Calculated properties

DFT (r2SCAN) predicts that Br3CEu2LiN2 (space group Fd-3m, No. 227) has a calculated direct band gap of 1.28 eV.
hybrid DFT (HSE06) gives CrO6Sc2V (space group R3, No. 146) a calculated direct band gap of 3.18 eV.
r2SCAN+U+rVV10 predicts that Br8Mg3V (space group R-3m, No. 166) has a calculated direct band gap of 3.22 eV.
hybrid DFT (HSE06) predicts that K2AgFeCl6 (space group P21/c) has a calculated direct band gap of 2.23 eV.
hybrid DFT (HSE06) gives CdHgSe2 (space group Pmn2_1, No. 31) a calculated direct band gap of 0.61 eV, a calculated Eg^SOC of 0.49 eV and a calculated direct gap Eg,dir with spin-orbit coupling included of 0.49 eV.
hybrid DFT (HSE06) gives MnBr2 (space group P-3m1) a calculated direct band gap of 4.29 eV. In experiments on MnBr2 (P-3m1), the band gap is 4.4 eV (film, 1 layer, 1.7 K, scanning tunnelling spectroscopy).
r2SCAN+rVV10 gives Ba2TaAs3 (space group Cmce) a calculated direct band gap of 0.51 eV and a calculated Eg^SOC of 0.41 eV.
hybrid DFT (HSE06) predicts that yttrium zirconate (Y2Zr2O7) (space group Fd-3m, No. 227) has a calculated direct band gap of 4.46 eV and a calculated Eg^SOC of 4.41 eV.
DFT (r2SCAN) predicts that CaAgF3 (space group Cmmm) has a calculated direct band gap of 2.29 eV.
r2SCAN+U predicts that monazite cerium phosphate has a calculated direct band gap of 1.93 eV.
hybrid DFT (HSE06) predicts that CsAuBr2Cl (space group I4/mmm) has a calculated direct band gap of 0.80 eV, a calculated Eg^SOC of 0.73 eV and a calculated direct gap Eg,dir with spin-orbit coupling included of 0.77 eV.
hybrid DFT (HSE06) gives Sc2Te4Zn (space group Fd-3m, No. 227) a calculated direct band gap of 0.19 eV and a calculated Eg^SOC of 0.00 eV.
hybrid DFT (HSE06) predicts that CuEuFTe (space group P4/nmm, No. 129) has a calculated direct band gap of 2.24 eV and a calculated Eg^SOC of 1.98 eV.
GW (G0W0 from r2SCAN) gives SrO2 (space group I4/mmm) a calculated direct band gap of 5.92 eV, a quasiparticle renormalization factor Z at the VBM of 0.79, a CBM quasiparticle weight Z of 0.87, a calculated Eg^SOC of 5.91 eV and a calculated direct gap Eg,dir with spin-orbit coupling included of 5.91 eV.
hybrid DFT (HSE06) predicts that Br5CoTl3 (space group I4/mcm, No. 140) has a calculated direct band gap of 3.18 eV and a calculated Eg^SOC of 3.02 eV.
hybrid DFT (HSE06) gives Mn3O24P6W (space group R3, No. 146) a calculated direct band gap of 3.23 eV and a calculated Eg^SOC of 3.22 eV.